orthorhombic SrZnSi [#62] | DFT (PBEsol) | computed E_gap: 0.00 eV
CuNiAgIn [Pmm2] | DFT (PBEsol) | near-Fermi-level density of states (DOS, window half-width ≈ 0.2 eV): 0.445 states/eV per atom
CsUTiTe5 [Pmma], +2.4% biaxial strain in the (001) plane | HSE06 hybrid DFT | near-Fermi-level density of states (DOS, window half-width ≈ 0.4 eV): 0.268 states/eV per atom | spin polarization around the Fermi energy: 33.56 % | maximum local spin moment: 2.107 μB
cubic Hg₄P₆N₁₂O [#217] | DFT-LDA | atomic volume: 12.6 A^3/atom
monoclinic Cu₂GeS₃ [#9] | r2SCAN meta-GGA | m_h* (harmonic average over directions): 0.303 mₑ
monoclinic Ru₃Pt₂Ag [#8], biaxial ε_∥ = +1%, (001) plane | DFT (PBEsol) | atomic volume: 14.6 A^3/atom
monoclinic H₂V₂O₅ [#12], biaxial ε_∥ = +2.4%, (001) plane | r2SCAN meta-GGA | maximum distance from O to its first-shell neighbors: 1.788 angstrom | out-of-plane strain normal to (001): 0.762 %
monoclinic Sn₅Se₅S [#8] | SOGGA | ΔH_f: -0.42 eV per atom
tetragonal VAl₂Fe [#119] | DFT (PBEsol) | magnetic moment per atom: 0.11 Bohr magnetons per atom
orthorhombic AlB₃N₂P₂ [#25] | DFT (PBEsol) | unit cell dimension a: 2.714 angstrom | lattice constant b: 3.431 angstrom | c lattice constant: 10.03 angstrom | volumetric mass density: 2.655 g/cc | mean nearest-neighbour distance: 1.658 angstrom
Au2ZnO4 [I41/a] | DFT (PBEsol) | m_h* (harmonic average over directions): 0.714 mₑ
orthorhombic In₃VO₄ [#44] | PET-OMAD-S (machine-learned potential) | atomic volume: 18.4 A^3/atom
tetragonal Be₄ZnS₅ [#119] | DFT (PBEsol) | atomic volume: 15.1 A^3/atom
monoclinic La₂TaNbO₈ [#5], biaxial ε_∥ = -0.8%, (100) plane | r2SCAN meta-GGA | atomic volume: 13.7 A^3/atom
cubic MgIrLi₂ [#216] | DFT (PBEsol) | volumetric mass density: 6.548 g/cc | unit cell dimension a: 6.160 angstrom | shortest distance between iridium and a neighbouring atom: 2.667 angstrom
tetragonal Cs₂NaLaF₆ [#87], in the unit cell of Rb₂NaLaF₆ | DFT (PBEsol) | mean nearest-neighbour distance: 2.412 angstrom | average distance from the Cs site to its 8 nearest neighbors: 3.111 angstrom
C6H6BFO2 [P21/c] | HSE06+D3 | unit cell dimension a: 5.625 angstrom | lattice constant b: 4.961 angstrom | c lattice constant: 22.06 angstrom | volumetric mass density: 1.510 g/cc | mean nearest-neighbour distance: 1.128 angstrom | conventional-cell β: 89.92 degrees
cubic VMnFeIn [#216] | DFT (PBEsol) (remark: doubtful) | atomic volume: 13.0 A^3/atom
monoclinic CaHfSiO₅ [#15] | r2SCAN meta-GGA | electron band mass: 0.75 mₑ
Ti7In4 [R-3m] | MACE-MPA-0 (machine-learned potential) | lowest ω_opt(Γ) (< 0 if imaginary): -39.84 cm-1
orthorhombic Ga₂SbPAs₂ [#44] | r2SCAN meta-GGA | atomic volume: 25.4 A^3/atom
tetragonal TaRu₂Al₅ [#139] | r2SCAN meta-GGA | atomic volume: 14.8 A^3/atom
Ca2Cu3AlGa4 [P-4m2] | optB88-vdW | near-Fermi-level density of states (DOS, window half-width ≈ 0.2 eV): 0.418 states/eV per atom
triclinic C₁₅H₁₀O₂ [#2] | r2SCAN+D3(BJ) (remark: doubtful) | electron band mass: 3.44 mₑ
Fe2PtAlC [P4/mmm] | DFT (PBEsol) | volumetric mass density: 9.919 g/cc | mean nearest-neighbour distance: 2.067 angstrom | unit cell dimension a: 3.752 angstrom | c lattice constant: 4.112 angstrom | average distance from the Pt site to its 2 nearest neighbors: 2.056 angstrom
Ru2CoPt4Cu [P4/mmm] | HISS | magnetic moment per atom: 1.19 Bohr magnetons per atom
rhombohedral Ga₃AsTe₃ [#160] | DFT-LDA | atomic volume: 26.0 A^3/atom
monoclinic Zn₃SnSi₂O₈ [#12] | DFT (PBEsol) | ΔH_f: -1.81 eV per atom
rhombohedral SnSe₂ [#166], under uniaxial strain of +1% in the [112̄0] direction | r2SCAN+D3(BJ) | atomic volume: 26.8 A^3/atom [observed: unstrained SnSe2 (P-3m1): volume = 25.64 Å³/atom (diffraction)]
monoclinic Sr₃WO₆ [#12] | SevenNet-l3i5 (machine-learned potential) | atomic volume: 15.5 A^3/atom
orthorhombic PdS₂ [#58], biaxial ε_∥ = +2.4%, (100) plane | DFT (PBEsol) | near-Fermi-level density of states (DOS, window half-width ≈ 0.2 eV): 0.573 states/eV per atom | total energy per atom referenced to zero strain: 8.024 meV per atom | mean in-plane stress σ_∥ (positive = tensile): 3.029 GPa
monoclinic C₅H₅NO₃S [#14], pressurized to 2 GPa | vdW-DF-C09 (remark: doubtful) | m_h* (harmonic average over directions): 8.617 mₑ